r²SCAN run on InGaBi₂ (I4̄2d) finished: atomic volume = 35.1 Å³/atom
r²SCAN run on NaTbSe₄ (P4/nbm) finished: atomic volume = 24.3 Å³/atom
r2SCAN+rVV10 run on Sc₆SbSe₄ (Cmcm) finished: atomic volume = 21.2 Å³/atom
r²SCAN run on La₄Ge₇ (C222₁) finished: atomic volume = 24.5 Å³/atom
r²SCAN run on Ta₃Pd (Pm3̄n) finished: atomic volume = 17.2 Å³/atom
r2SCAN+rVV10 run on BiSb3S6 (P21/m) finished: atomic volume = 25.0 Å³/atom
r2SCAN+rVV10 run on Hf₂Bi (C2/m) finished: atomic volume = 23.2 Å³/atom
r²SCAN run on Y₆Te₅S (C2/m) finished: atomic volume = 28.1 Å³/atom
r²SCAN run on Mn2CoAl2B2 (Cmmm) finished: atomic volume = 10.1 Å³/atom
r²SCAN run on ZrFeP (Pnma), no spin finished: atomic volume = 13.8 Å³/atom
r2SCAN+rVV10 run on Sr₃Ge₂O₇ (P1̄) finished: atomic volume = 17.4 Å³/atom
r²SCAN run on BaPbBi₄Nb₄O₁₈ (Amm2) finished: atomic volume = 13.9 Å³/atom
r²SCAN run on orthorhombic Fe₂Mo₃O₁₂ finished: atomic volume = 16.5 Å³/atom
HSEsol run on PbSnTe₂ (P4/mmm) finished: atomic volume = 32.3 Å³/atom
HSE06+D3 run on WMo₇F₄₈ (Immm) finished: atomic volume = 18.0 Å³/atom
revTPSS run on Pd₃Te₂ (Cmcm) finished: atomic volume = 19.1 Å³/atom
r2SCAN+rVV10 run on AlSb₂Se₂Cl₄ (P1̄) finished: atomic volume = 28.4 Å³/atom
r²SCAN run on scheelite-type GdVO₄ finished: atomic volume = 12.2 Å³/atom; vs experiment: GdVO4 (I41/amd): volume 13.86 Å³/atom (293 K, diffraction)
r²SCAN run on Sr₂Ga₂F₁₀·H₂O (Cmce) finished: atomic volume = 12.0 Å³/atom; vs experiment: volume 12.03 Å³/atom (295 K, diffraction)
r²SCAN run on CuIn2Se3I (Cm) finished: atomic volume = 29.0 Å³/atom
r²SCAN run on Sc₂Ti₄O₉ (P3̄c1) finished: atomic volume = 10.8 Å³/atom
r²SCAN run on Sr5Sb3 (P63/mcm) finished: atomic volume = 36.9 Å³/atom; vs experiment: Sr5Sb3 (Pnma): volume 36.32 Å³/atom (130 K, diffraction)
r2SCAN+rVV10 run on YAl7Si16O40(O2)4 (P1) finished: atomic volume = 12.3 Å³/atom
r²SCAN run on Ba₂Ge (Pnma) finished: atomic volume = 39.0 Å³/atom; vs experiment: volume 38.42 Å³/atom (diffraction)
r²SCAN run on YCuAl₂ (R3̄m) finished: atomic volume = 17.9 Å³/atom
r²SCAN run on NaCaTiTaO₆ (Pc) finished: atomic volume = 11.4 Å³/atom
r²SCAN run on Ti₃PbC₂ (P6₃/mmc) finished: atomic volume = 13.7 Å³/atom
r²SCAN run on CdPdAs4O12 (P-31m) finished: atomic volume = 10.8 Å³/atom
r2SCAN+rVV10 run on Cu2ZnSnTeSe3 (Cm) finished: atomic volume = 24.1 Å³/atom
r²SCAN run on thiospinel CoRh2S4 (Fd-3m) finished: atomic volume = 16.9 Å³/atom
r2SCAN+rVV10 run on L10 CuAu finished: atomic volume = 14.3 Å³/atom; vs experiment: volume 14.39 Å³/atom (diffraction)
r2SCANh run on La₇BiInAl₇O₂₄ (P1) finished: atomic volume = 11.2 Å³/atom